DFT results

* PtCu3 (space group No. 166): EAM (force field) volume per atom 12.3 A^3/atom
* PtAuAl (space group Cmmm), 1 + 1 superlattice: HSE06 hybrid DFT volume per atom 15.5 A^3/atom
* La2NiCuAs2 (space group No. 187): SevenNet-l3i5 (machine-learned potential) volume per atom 21.2 A^3/atom
* ordered Ta0.5Nb0.5RuCoAl (space group No. 115), periodic 1/1 multilayer: SOGGA volume per atom 13.6 A^3/atom
* CdPbZr6 (space group No. 123), periodic 1/1 multilayer: GGA-PBEsol volume per atom 21.7 A^3/atom
* Ta2Nb2FePt (space group No. 65), periodic 2/2 multilayer: r2SCAN meta-GGA volume per atom 16.6 A^3/atom
* ordered Cs0.5Rb1.5PtBiSb (space group No. 8), periodic 2/2 multilayer: PET-OMat-S (machine-learned potential) volume per atom 39.7 A^3/atom
* ordered LiTa0.5Nb0.5O2 (space group No. 187), periodic 1/1 multilayer: HSE06 hybrid DFT volume per atom 9.4 A^3/atom
* LuScH2Br4 (space group No. 164), periodic 2/2 multilayer: rev-vdW-DF2 volume per atom 20.1 A^3/atom
* BaZrAs2 (space group P63/mmc): GGA-PBEsol volume per atom 25.7 A^3/atom
* MnCu2Ag2ZnAl2 (space group No. 123), periodic 2/2 multilayer: PET-OMat-S (machine-learned potential) volume per atom 14.7 A^3/atom
* ordered CaSi0.5Ge0.5O3 (space group No. 225), periodic 1/1 multilayer: GGA-PBEsol volume per atom 9.8 A^3/atom
* RuPtCoNi2Al3 (space group No. 160), periodic 1/1 multilayer: MACE-MPA-0 (machine-learned potential) volume per atom 12.9 A^3/atom
* ordered CdSe0.5S0.5 (space group No. 156), periodic 2/2 multilayer: PET-OMAD-S (machine-learned potential) volume per atom 26.4 A^3/atom
* ordered Zn0.5Cd0.5Se (space group No. 160), periodic 1/1 multilayer: BLYP volume per atom 28.4 A^3/atom
* Ti2WAl2Ga (space group C2/m): GGA-PBEsol volume per atom 15.8 A^3/atom
* CrNi4 (space group No. 87): MEAM (force field) volume per atom 11.1 A^3/atom
* Nb2Ta2Co6AgIr (space group No. 160), periodic 2/2 multilayer: r2SCAN meta-GGA volume per atom 14.0 A^3/atom
* TiCl2Br2 (space group No. 13): rev-vdW-DF2 volume per atom 27.0 A^3/atom
* delafossite copper scandium oxide (space group No. 166): DFT-LDA volume per atom 12.2 A^3/atom [experiment: volume 12.75 Å³/atom (diffraction)]
* ordered Mo0.5W0.5Ni3 (space group No. 123), periodic 1/1 multilayer: MACE-MPA-0 (machine-learned potential) volume per atom 12.1 A^3/atom
* ordered Ta0.5Nb0.5VCr (space group No. 44), periodic 1/1 multilayer: OFR2 volume per atom 14.1 A^3/atom
* platinum digermanide (PtGe2) (space group No. 58): HISS volume per atom 17.2 A^3/atom [experiment: volume 17.39 Å³/atom (diffraction)]
* LaPrFe2Ge6 (space group Pmn21), 2 + 2 superlattice: PET-OMat-S (machine-learned potential) volume per atom 19.0 A^3/atom
* BaSbO3 (space group No. 12): GGA-PBEsol volume per atom 15.1 A^3/atom
* HfGeO4 (space group I41/amd): GGA-PBEsol volume per atom 11.5 A^3/atom [experiment: HfGeO4 (I41/a): volume 10.34 Å³/atom (diffraction)]
* MnZnMo2O8 (space group No. 3), periodic 1/1 multilayer: r2SCAN meta-GGA volume per atom 11.1 A^3/atom
* Ti6NiPt (space group No. 200), periodic 1/1 multilayer: EAM (force field) volume per atom 16.7 A^3/atom
* tungsten digermanide (WGe2) (space group No. 139): r2SCAN meta-GGA volume per atom 15.1 A^3/atom
* ordered RbSr0.5Ca0.5As0.5P0.5 (space group No. 25), periodic 1/1 multilayer: HSE06 hybrid DFT volume per atom 36.4 A^3/atom
* Nb2AgRuIr2Cu2 (space group Pmmm), 1 + 1 superlattice: PET-MAD-S 1.6 (machine-learned potential) volume per atom 14.7 A^3/atom
* Si2SnGe (space group P-4m2), 2 + 2 superlattice: GFN1-xTB (tight binding) volume per atom 25.1 A^3/atom